DFT results

Pd₂Te in P6₃/mmc, hexagonal
functional: PET-MAD-S 1.6 (machine-learned potential)
formation energy from the elements: -0.2 eV per atom

Al₅P₂As₃ in Imm2, orthorhombic
functional: DFT (LDA)
remark: doubtful: it includes the strain energy of another functional's geometry
formation energy from the elements: -0.5 eV per atom

Al₄Ti₃C₆ in R3̄m, rhombohedral
functional: OFR2
remark: doubtful: it includes the strain energy of another functional's geometry
formation energy from the elements: -0.5 eV per atom

Hf₄TaC₅ in I4/m, tetragonal
functional: DFT (LDA)
remark: doubtful: it includes the strain energy of another functional's geometry
formation energy from the elements: -1.0 eV per atom

Ni₃In in I4/mmm, tetragonal
functional: RPA@PBEsol
remark: doubtful: it includes the strain energy of another functional's geometry
formation energy from the elements: -0.1 eV per atom
experiment: Ni3In (P63/mmc): formation enthalpy = -46.93 kJ/mol (298.15 K, experimental value quoted from Schmid)

Na₂FeRuS₆ in R3̄, rhombohedral
functional: DFT (PBEsol)
formation energy from the elements: -0.3 eV per atom

Tl₄SiC₄ in P6₃mc, hexagonal
functional: LAK
remark: doubtful: it includes the strain energy of another functional's geometry
formation energy from the elements: 1.5 eV per atom

Ti3CrC4 in R-3m
functional: SevenNet-0 (machine-learned potential)
formation energy from the elements: -0.7 eV per atom

Sr₂ZrPd₃Sb₄ in P4̄m2, tetragonal
functional: MACE-MPA-0 (machine-learned potential)
formation energy from the elements: -0.8 eV per atom

Ag₂InBi₂ in P2₁/m, monoclinic
functional: rMS-RPBEl
remark: doubtful: it includes the strain energy of another functional's geometry
formation energy from the elements: 0.1 eV per atom

NiAu₄ in I4/mmm, tetragonal
functional: hybrid DFT (HSE06)
remark: doubtful: it includes the strain energy of another functional's geometry
formation energy from the elements: 0.1 eV per atom

SnZn₄Te₅ in R3̄m, rhombohedral
functional: DFT (LDA)
remark: doubtful: it includes the strain energy of another functional's geometry
formation energy from the elements: -0.1 eV per atom